Computed values

[HSE12+SOC] BaSrLu2Se6 (#8), cell parameters taken from BaSrSc2Se6: calculated smallest valence-to-conduction band gap at the same k-point = 3.147 eV
[mBEEF] Cs3SO4H (#215): calculated smallest valence-to-conduction band gap at the same k-point = 3.799 eV
[evGW0@PBEsol] AlGeO3 (#162), under an applied pressure of 5 GPa: calculated smallest valence-to-conduction band gap at the same k-point = 6.653 eV
[evGW0@r2SCAN] BaMgSe2 (Cmcm), on the lattice of BaMgS2: calculated smallest valence-to-conduction band gap at the same k-point = 3.103 eV
[HISS+SOC] K2TlInBr4 (#10): calculated smallest valence-to-conduction band gap at the same k-point = 3.702 eV
[r2SCANh] Cd3ZnSe4 (Amm2): calculated smallest valence-to-conduction band gap at the same k-point = 1.661 eV
[PBEsol+D3] gallium mononitride (GaN), applied [0001]–[1-100] shear of +3%: calculated smallest valence-to-conduction band gap at the same k-point = 1.906 eV [measured: unstrained GaN (P63mc): band gap 3.39 eV (300 K)]
[DFT-HSE06] Ga4Al3PAs6 (#160), cell parameters taken from In4Al3PAs6: calculated smallest valence-to-conduction band gap at the same k-point = 0.866 eV
[GW (G0W0 from HSE06)] rock-salt cadmium(II) sulfide (#225), -1% isotropic strain within the (001) plane: calculated smallest valence-to-conduction band gap at the same k-point = 2.965 eV [measured: unstrained CdS (P63mc): band gap 2.4 eV (bulk)]
[HSE06+D3] GaClBrI (P21/m): calculated smallest valence-to-conduction band gap at the same k-point = 4.252 eV
[MS0] AgZn2GaSe4 (#121), ε_[110] = -2.4%, uniaxial: calculated smallest valence-to-conduction band gap at the same k-point = 1.077 eV
[DD-PBE0] CsKLi2ZrSe4 (#3): calculated smallest valence-to-conduction band gap at the same k-point = 4.179 eV
[ωB97X] K4SiGeAs4 (#23): calculated smallest valence-to-conduction band gap at the same k-point = 6.085 eV
[DFT-HSE06] Pb2SSe (#141), under an applied pressure of 2 GPa: calculated smallest valence-to-conduction band gap at the same k-point = 0.658 eV [measured: PbS0.5Se0.5 (alloy, Fm-3m) at ambient pressure: band gap 0.33 eV (300 K)]
[DFT-r2SCAN] CsRbHOCl (#1), under biaxial strain of +1.5% in the (001) plane, other dimensions fixed: calculated smallest valence-to-conduction band gap at the same k-point = 3.770 eV
[PBEsol+D3(BJ)] Cs2K2Mg4SbAs3 (#107): calculated smallest valence-to-conduction band gap at the same k-point = 1.325 eV
[HISS] CdZn4SeTe4 (#160), +1.2% isotropic strain within the (10-10) plane: calculated smallest valence-to-conduction band gap at the same k-point = 1.495 eV, strain energy per atom = 2.393 meV per atom, average in-plane stress (σxx + σyy)/2 (tensile > 0) = 1.113 GPa
[HSE06+D3] Zr3SeS5 (#146), +1% isotropic strain within the (0001) plane: calculated smallest valence-to-conduction band gap at the same k-point = 2.168 eV, strain energy per atom = 2.102 meV per atom, average in-plane stress (σxx + σyy)/2 (tensile > 0) = 1.487 GPa
[HISS] Mg2ScNbO6 (#12): calculated smallest valence-to-conduction band gap at the same k-point = 4.953 eV
[DFT-HSE06] Cs2Rb2CdP2 (#166): calculated smallest valence-to-conduction band gap at the same k-point = 1.522 eV
[DFT-HSE06] KRbTl2O2 (#8), -1.6% isotropic strain within the (010) plane: calculated smallest valence-to-conduction band gap at the same k-point = 2.579 eV
[GAM] cesium hexafluoroaurate(V) (CsAuF6) (#148): calculated smallest valence-to-conduction band gap at the same k-point = 2.345 eV
[PBE0] CaGeF6 (#148): calculated smallest valence-to-conduction band gap at the same k-point = 9.806 eV
[HSE06+D3(BJ)] In3Ga3SeS2Te3 (#1): calculated smallest valence-to-conduction band gap at the same k-point = 1.616 eV
[LC-ωPBE] Zn2STe (#160): calculated smallest valence-to-conduction band gap at the same k-point = 5.854 eV
[DD-PBE0] thortveitite-type indium pyrosilicate, +2% uniaxial deformation along [001], cell otherwise fixed: calculated smallest valence-to-conduction band gap at the same k-point = 6.043 eV
[DSH] Ba2HgO2Br2 (#12), ε_[001] = +2.4%, uniaxial: calculated smallest valence-to-conduction band gap at the same k-point = 6.461 eV
[HSE06+D3(BJ)] dehydroxylated pyrophyllite (Al2Si4O11) (#2), under biaxial strain of +2.25% in the (001) plane, other dimensions fixed: calculated smallest valence-to-conduction band gap at the same k-point = 6.014 eV, strain energy per atom = 12.83 meV per atom, average in-plane stress (σxx + σyy)/2 (tensile > 0) = 7.385 GPa
[DFT-PBEsol] ZnPb4S2Te3 (R3m): calculated smallest valence-to-conduction band gap at the same k-point = 0.769 eV
[DD-PBE0] monoclinic hafnium dioxide (#14): calculated smallest valence-to-conduction band gap at the same k-point = 6.053 eV [measured: smallest direct gap 5.61 eV (monoclinic, powder, 300 K, diffuse reflectance)]
[DFT-HSE06] SnSi2 (#119): calculated smallest valence-to-conduction band gap at the same k-point = 0.852 eV
[r2SCAN+D3(BJ)] Li2AgBiCl6 (R3): calculated smallest valence-to-conduction band gap at the same k-point = 3.596 eV